First-principles data

Calculations on MnZnTe<sub>2</sub> [P-3m1] with DFT-PBE yield an atomic volume of 24.3 Å³/atom.
Calculations on MgLa<sub>6</sub>In [P1] with PET-OMat-S (machine-learned potential) yield an atomic volume of 33.9 Å³/atom.
Calculations on V2CoNi3Sn2 [Pn-3m] with MACE-MPA-0 (machine-learned potential) yield an atomic volume of 13.8 Å³/atom.
With MACE-MPA-0 (machine-learned potential), we obtain for In<sub>4</sub>PAs<sub>2</sub>Sb [Pm] an atomic volume of 30.4 Å³/atom.
Calculations on CaBeZnGe<sub>2</sub> [P4/nmm] with DFT (LDA) yield an atomic volume of 16.2 Å³/atom.
With PET-OMat-S+D3(BJ) (machine-learned potential), we obtain for Li<sub>3</sub>Al<sub>2</sub>GaO<sub>6</sub> [C2/m] an atomic volume of 8.3 Å³/atom.
Calculations on SmPtSi<sub>3</sub> [I4mm] with PET-OMat-S (machine-learned potential) yield an atomic volume of 17.8 Å³/atom.
With DFT-PBEsol, we obtain for PtAg<sub>3</sub>Cu<sub>4</sub> [Cm] an atomic volume of 13.9 Å³/atom.
With MACE-MPA-0 (machine-learned potential), we obtain for ScNbO<sub>4</sub> [Cmc2<sub>1</sub>] an atomic volume of 13.2 Å³/atom.
With PET-MAD-S 1.6 (machine-learned potential), we obtain for chalcopyrite AgGaSe<sub>2</sub> [I-42d] an atomic volume of 24.9 Å³/atom. In the lab, AgGaSe2 (I-42d) shows a volume of 24.42 Å³/atom (diffraction).
Calculations on GaAlAsSb [R3m] with DFT-PBE yield an atomic volume of 26.7 Å³/atom.
With DFT-PBE, we obtain for cubic diamond (C) an atomic volume of 5.7 Å³/atom. Measurements on it find a volume of 5.67 Å³/atom (293 K, diffraction).
Calculations on NbS<sub>2</sub> [P6<sub>3</sub>/mmc] with PBE+D3(BJ) yield an atomic volume of 18.1 Å³/atom.
With DFT-PBEsol, we obtain for wurtzite HgS an atomic volume of 25.5 Å³/atom. As measured, HgS (F-43m) has a volume of 25.05 Å³/atom (diffraction).
Calculations on TiSnSi8C10 [R3m] with DFT-PBE yield an atomic volume of 11.3 Å³/atom.
With PET-OMat-S (machine-learned potential), we obtain for Cd<sub>4</sub>As<sub>2</sub>S [P3m1] an atomic volume of 30.4 Å³/atom.
With DFT-PBEsol, we obtain for SnPbPBr [P2/m] an atomic volume of 27.4 Å³/atom.
With CHGNet 0.3.0+D3(BJ) (machine-learned potential), we obtain for 2H-PbI<sub>2</sub> (remark: doubtful: it relaxed to a cell whose proportions differ from the given one's by over 8%) an atomic volume of 41.9 Å³/atom. As measured, PbI2 (P-3m1) has a volume of 41.79 Å³/atom (diffraction).
Calculations on ReVSi₄ [No. 12] with DFT-PBE yield an atomic volume of 13.0 Å³/atom.
Calculations on beta-quartz GeO2 [P6222] with SevenNet-l3i5 (machine-learned potential) yield an atomic volume of 16.8 Å³/atom. When GeO2 (P42/mnm) is measured, the volume is 9.26 Å³/atom (diffraction).
With DFT-PBE, we obtain for Au<sub>3</sub>In<sub>2</sub>GaSb<sub>2</sub> [Pmm2] an atomic volume of 25.2 Å³/atom.
With PET-OMat-S (machine-learned potential), we obtain for Sn<sub>4</sub>SiGe<sub>3</sub> [Cm] an atomic volume of 29.4 Å³/atom.
Calculations on CoCu [P-6m2] with SevenNet-0 (machine-learned potential) yield an atomic volume of 11.4 Å³/atom.
Calculations on Sr2Al3InS8 [Pm] with PET-OMat-S+D3(BJ) (machine-learned potential) yield an atomic volume of 23.5 Å³/atom.
With PET-OMat-S (machine-learned potential), we obtain for PtNiAl<sub>2</sub> [P2<sub>1</sub>] an atomic volume of 13.7 Å³/atom.
With PBE+D3(BJ), we obtain for WSSe [R3m] an atomic volume of 18.6 Å³/atom.
With MACE-MPA-0+D3(BJ) (machine-learned potential), we obtain for ZrMo<sub>2</sub>O<sub>8</sub> [P-3m1] an atomic volume of 17.4 Å³/atom. In the lab, ZrMo2O8 (C2/c) shows a volume of 13.00 Å³/atom (diffraction).
With PBE+D3(BJ), we obtain for SbGaSe2Te [R3m] an atomic volume of 25.1 Å³/atom.
With DFT-PBEsol, we obtain for rock-salt ZrC [Fm-3m] an atomic volume of 12.7 Å³/atom. Experimentally, it has a volume of 12.98 Å³/atom (298 K, diffraction).
Calculations on Hf<sub>2</sub>CN [P-3m1] with DFT (LDA) yield an atomic volume of 11.6 Å³/atom.
With MACE-MPA-0 (machine-learned potential), we obtain for Ti<sub>2</sub>Cr<sub>6</sub>CN<sub>3</sub> [C2] an atomic volume of 10.2 Å³/atom.
With PET-OMAD-S (machine-learned potential), we obtain for scheelite-type PbWO<sub>4</sub> [I4<sub>1</sub>/a] an atomic volume of 14.8 Å³/atom. In experiments on PbWO4 (I41/a), the volume is 15.28 Å³/atom (diffraction).